In experiments on unstrained FeCo2Si (Fm-3m), the saturation moment per atom is 1.48 μB (1.8 K, SQUID magnetometry). optPBE-vdW gives FeCo2Si (Fm-3m, no. 225) (applied [001]–[110] shear of +1.8%) a total magnetic moment per atom of 1.33 μB per atom.
PBEsol gives Mn3Co4 (I4/mmm) (remark: doubtful) a total magnetic moment per atom of 1.90 μB per atom.
HSE06 gives MnLiI4 (P2/m, no. 10) a total magnetic moment per atom of 0.67 μB per atom.
r2SCAN gives IrLiRbCl6 (P312, no. 149) a total magnetic moment per atom of 0.11 μB per atom.
HSE06 predicts that Co2GaGe (Fm-3m) has a total magnetic moment per atom of 0.46 μB per atom.
HISS predicts that Fe2Pd3Ni3 (Pmmm) (-2% biaxial strain in the (001) plane) has a total magnetic moment per atom of 1.25 μB per atom.
Experiment gives CoVSb (C1_b half-Heusler, F-43m) a saturation moment per atom of 0.06 μB. rVV10 gives half-Heusler CoVSb (moments aligned ↑↑↓↓) a total magnetic moment per atom of 0.00 μB per atom.
HSE06 gives VK2FCl4 (P4/mmm, no. 123) a total magnetic moment per atom of 0.25 μB per atom.
r2SCAN+SOC predicts that beta-MnO2 (P42/mnm) has a total magnetic moment per atom of 0.00 μB per atom.
WC gives B2 MnPd (Pm-3m) (remark: not the ground state) a total magnetic moment per atom of 2.18 μB per atom.
r2SCAN predicts that MnZnAsO (P4/nmm, no. 129) (moments aligned ↑↑↓↓) has a total magnetic moment per atom of 0.00 μB per atom.
r2SCAN predicts that In3Ag3Y2Gd (Amm2, no. 38) (+1% (001) biaxial strain, out-of-plane dimension fixed) has a total magnetic moment per atom of 0.80 μB per atom.
r2SCAN gives PdCoLa4N4 (Cmmm, no. 65) a total magnetic moment per atom of 0.17 μB per atom.
PBEsol gives Dy2SbO2 (I4/mmm, no. 139) a total magnetic moment per atom of 1.97 μB per atom.
MGGAC predicts that Ir4FeSr2Ge3 (P-4m2, no. 115) (under uniaxial strain of -0.75% in the [110] direction) has a total magnetic moment per atom of 0.36 μB per atom.
HSE06 predicts that Ti2Ta (Fd-3m, no. 227) has a total magnetic moment per atom of 0.83 μB per atom.